formula & space group & expt. & functional & result \\
\hline
rocksalt KCl & - & shear modulus = 10.2 GPa (polycrystal, 99% dense), Young's modulus = 25 GPa (cubic, 293 K, polycrystal average from single-crystal data), Poisson's ratio = 0.28 (rock salt, 298 K, Hill average from single-crystal elastic constants, ultrasonic pulse), C11 = 39.8 GPa (rock-salt, single crystal, 293 K), C12 = 6.6 GPa (single crystal, 300 K) & r2SCANh & polycrystalline shear modulus G 10.5 GPa; Young's modulus (isotropic average) 26.6 GPa; Poisson's ratio of a randomly oriented polycrystal 0.269; c$_{11}$ 45.9 GPa; c$_{12}$ 5.8 GPa; c$_{13}$ 5.8 GPa \\
MgAl$_2$O$_4$ spinel & - & - & PBEsol & highest vibrational frequency at Γ including longitudinal-transverse optical splitting 827 cm^-1 \\
WTe2 & Pmn21 & - & PBE0 & average volume per atom 28.7 Å^3/atom \\
Pd$_2$Ga & Pnma & formation enthalpy = -193.2 kJ/mol, or -0.6675 eV/atom (powder, direct synthesis calorimetry) & optB86b-vdW & E$_{form}$ -0.63 eV atom⁻¹ \\